Simulation summary

Compound  Space group  Case  Method  Result
Sc2Co3Ga  P63/mmc  -  r2SCAN meta-GGA  energy of formation -0.40 eV per atom
AlRu2Sc  Fm-3m  (1 1 0) facet  r2SCAN meta-GGA  work function 4.39 eV
Ga6Se7  P3m1  -  r2SCAN+rVV10  net moment 0.00 μB per atom
CaSnB2O6  R-3  -  a hybrid's calculation of manganese's light (HSE06 ΔSCF on r2SCAN+U's structure, scaled to measurement)  energy of Mn²⁺'s emission 2.34 eV